Crystal  Symmetry  Case  Method  Remark  Calculated VBM–CBM gap [eV]  expt.
YScInN₃  P-3m1  ordered P-3m1 structure with 33% unlike-atom pairs  DFT (PBE)  -  0.9  -
ordered Sn₀.₂₅Si₀.₂₅Ge₀.₅  Pm  -1.5% (100) biaxial strain  LAK  doubtful: so small a gap may close between the k-points  0.1  -
Zn₄S₃O  P3m1  +1% (0001) biaxial strain  PBE+D3(BJ)  -  1.0  -
BaCaTi2O6  Pmm2  -  GW (G0W0 from PBE)  -  3.8  -
BaMo₂As₂  I4/mmm  -  DFT (PBE)  -  0.0  -
HfSiO4  P2  -  DFT (r2SCAN)  -  5.3  HfSiO4 (amorphous): band gap 6.0 eV
Janus SnSSe  P3m1  -  hybrid DFT (HSE06)  -  1.4  SnSSe (alloy, P-3m1): band gap 1.59 eV (nanostructure, diffuse reflectance)
rutile-type ZrO₂  -  -  hybrid DFT (HSE06)  -  5.2  ZrO2 (phase not stated): band gap 5.8 eV
NbPI  P3m1  -  DFT (r2SCAN)  -  0.0  -
ordered W₀.₂₅Mo₀.₇₅O₂  P-6m2  uniaxial strain ε = +2% along [1-100]  HSE06@PBE  -  1.1  -
SrPbTi₂O₆  Imm2  +3% [001] uniaxial strain, lateral dimensions fixed  hybrid DFT (HSE06)  -  3.7  Pb0.5Sr0.5TiO3 (alloy): optical gap 3.55 eV (film)
PtNi₅Ge₂Si₄  Pm  +1.5% (010) biaxial strain  DFT (PBEsol)  -  0.0  -